{"formula": "ordered InAs0.75Sb0.25", "sg": "Amm2", "case": "Si dopant on an As site (site 2 of 2), with 16.7% silicon", "xc": "PBE", "lattice constant a [Å]": 4.442, "lattice constant b [Å]": 8.885, "lattice constant c [Å]": 12.60, "mean distance from the doped site to its 4 nearest neighbours [Å]": 2.617, "change in volume per atom [%]": -0.806}
{"formula": "Cu1 Li2 O2", "sg": "Immm", "experimental value": "a = 2.86, b = 3.655, c = 9.377 Å (diffraction, on the paper's own axes), density 3.68 g/cm³ (single crystal, X-ray diffraction)", "xc": "PBE", "lattice constant a [Å]": 2.905, "lattice constant b [Å]": 3.721, "lattice constant c [Å]": 9.325, "density [g/cm³]": 3.606, "mean distance to the nearest neighbour [Å]": 1.962, "shortest distance between two atoms [Å]": 1.957}
{"formula": "rhombohedral NaNbO3", "sg": "R3c", "case": "Ta dopant on a Nb site, 1/8 substitution", "xc": "LDA", "lattice constant a [Å]": 5.427, "lattice constant c [Å]": 13.56, "mean distance from the doped site to its 6 nearest neighbours [Å]": 1.975, "change in volume per atom [%]": 0.000}
{"formula": "C2 Nb1 Si1", "sg": "R3m", "xc": "PBEsol", "lattice constant a [Å]": 3.184, "lattice constant c [Å]": 16.58}
{"formula": "AgAl", "sg": "P2/m", "xc": "PBE", "lattice constant a [Å]": 4.949, "lattice constant b [Å]": 3.045, "lattice constant c [Å]": 9.200, "density [g/cm³]": 6.576, "mean distance to the nearest neighbour [Å]": 2.759, "β of the conventional cell [°]": 100.8}
{"formula": "Al1 Na1 Si1", "sg": "P4/nmm", "case": "Ga dopant on an Al site, biaxial ε_∥ = +0.75% on (001), doping level 1/8", "xc": "PBEsol", "lattice constant a [Å]": 4.133, "lattice constant c [Å]": 7.274, "mean distance from the doped site to its 4 nearest neighbours [Å]": 2.575, "change in volume per atom [%]": 0.030}
{"formula": "orthorhombic SiSe2", "experimental value": "a = 5.998, b = 9.669, c = 5.851 Å (diffraction, on the paper's own axes)", "xc": "r²SCAN+D3(BJ)", "lattice constant a [Å]": 5.941, "lattice constant c [Å]": 5.839}
{"formula": "NaBaSrO6Cl", "sg": "F-43m", "case": "Li substituting for Na, 1 in 4", "xc": "PBEsol", "lattice constant a [Å]": 7.861, "mean distance from the doped site to its 6 nearest neighbours [Å]": 2.209, "change in volume per atom [%]": -1.240}